Computed values

## LaPd₂Ga₂ (P4/nmm)
r²SCAN results
remark: a lower, magnetic state may exist
a-axis lattice constant: 4.430 angstrom
c-axis length: 9.995 angstrom

## anatase TiO2 with 2 Al for Ti and 2 interstitial Li in 8 formula units, lowest arrangement found, stress-free, space group P-4m2, the ideal anatase cell's axes a ≤ b
r2SCAN+rVV10 results
remark: not checked against measurements
cell parameter a: 3.783 angstrom
cell parameter along the b axis: 3.783 angstrom
c-axis length: 9.324 angstrom
volume per formula unit: 33.36 Å3

## zinc-doped cubic rocksalt AlN (6.25% of cation sites) with a compensating nitrogen deficiency of 2.08% of the N sites, zero stress, one Al₄₅Zn₃N₄₇ special quasirandom structure (SQS)
GGA-PBEsol results
remark: not checked against measurements
unit-cell parameter a: 4.064 angstrom

## wurtzite AlN with Mg and Zr substituting for 25% and 25% of all cations, respectively, and occupying entire [0001] cation columns, σ = 0, Al₂₄Mg₁₂Zr₁₂N₄₈ supercell
HSE results
remark: not checked against measurements
unit-cell parameter a: 3.332 angstrom
unit-cell parameter c: 4.975 angstrom

## ZrAu₃ (Pmmn), with lattice parameters ordered a < b
GGA-PBEsol results
a-axis lattice constant: 4.7974 angstrom
unit-cell edge length b: 6.0591 angstrom
c-axis length: 4.8917 angstrom
observed: a = 4.802 Å (polycrystal, X-ray Rietveld refinement, on the paper's own axes)

## wurtzite AlN with 25% Mg and 25% Ge on the cation sublattice, zero stress, one Al₂₄Mg₁₂Ge₁₂N₄₈ special quasirandom structure (SQS)
r2SCAN+rVV10 results
remark: not checked against measurements
unit-cell parameter a: 3.170 angstrom
unit-cell parameter c: 5.078 angstrom

## rock salt GaN with Zr on 6.25% of the cation sites and compensating vacancies on 2.08% of the cation sites, stress-free, one quasi-random Ga44Zr3N48 cell
r2SCAN+rVV10 results
remark: not checked against measurements
unit-cell parameter a: 4.243 angstrom

## polar orthorhombic HfO₂ (S.G. 29, Pca21), 3.12% O site vacancies, uncompensated, (111) film under -2% biaxial epitaxial strain, Hf₃₂O₆₂ cell
r2SCAN+rVV10 results
remark: not checked against measurements
unit-cell parameter a: 5.181 angstrom
unit-cell edge b: 4.976 angstrom
unit-cell parameter c: 4.989 angstrom

## polar orthorhombic (Pca21) ZrO2 with Lu on 12.5% of the cation sites and compensating vacancies on 3.12% of the O sites, stress-free, one quasi-random Zr28Lu4O62 cell
r²SCAN results
remark: not checked against measurements
unit-cell parameter a: 5.271 angstrom
unit-cell edge b: 5.108 angstrom
unit-cell parameter c: 5.135 angstrom

## RhHg₂ (P4/mmm)
GGA-PBEsol results
a-axis lattice constant: 4.562 angstrom
c-axis length: 2.988 angstrom
observed: a = 4.551, c = 2.998 Å (PtHg2 type)

## Sr₃Ti₂O₇:La,Na (RP structure, 1 La_Sr and 1 Na_Sr per 2 f.u.), lowest arrangement found, stress-free, space group P1, the ideal Ruddlesden-Popper cell's axes a ≤ b
r2SCAN+rVV10 results
remark: not checked against measurements
cell parameter a: 3.865 angstrom
cell parameter along the b axis: 3.867 angstrom
c-axis length: 20.367 angstrom
volume per formula unit: 152.18 Å3
average bond angle at anions shared by neighboring octahedra: 168.9 °
maximum absolute deviation of the lattice angles α, β, γ from 90°: 0.1 °

## LiBi (P4/mmm)
RPBE results
a-axis lattice constant: 3.399 angstrom
c-axis length: 4.296 angstrom
observed: a = 3.368, c = 4.256 Å (CuAu (L1_0) type, room-temperature modification, 2-atom tetragonal cell)

## rock-salt LaTe (Fm3̄m)
GGA-PBEsol results
remark: without dispersion, so weakly bound layers or chains may lie too far apart
a-axis lattice constant: 6.392 angstrom
observed: a = 6.41 Å (rock-salt)

## rutile TiO2 with 1 Si for Ti in 8 formula units, (110) film clamped to the lattice of RuO2, space group P1, the ideal rutile cell's axes a ≤ b
LDA results
remark: not checked against measurements; for one orientation of the dopants
cell parameter a: 4.423 angstrom
cell parameter along the b axis: 4.424 angstrom
c-axis length: 3.077 angstrom
volume per formula unit: 30.11 Å3
maximum absolute deviation of the lattice angles α, β, γ from 90°: 0.2 °

## Y-substituted Al₀.₈₃Sc₀.₁₇N in the rocksalt structure (Y cation-site fraction 12.5%), zero stress, one Al₃₄Sc₈Y₆N₄₈ special quasirandom structure (SQS)
LDA results
remark: not checked against measurements
unit-cell parameter a: 4.231 angstrom

## YScO₃ crystallized in a perovskite lattice, relaxed to zero stress, Pnma symmetry, referred to the pseudocubic cell with a ≤ b ≤ c
r2SCAN+rVV10 results
cell parameter a: 3.931 angstrom
cell parameter along the b axis: 3.931 angstrom
c-axis length: 3.939 angstrom
volume per formula unit: 60.78 Å3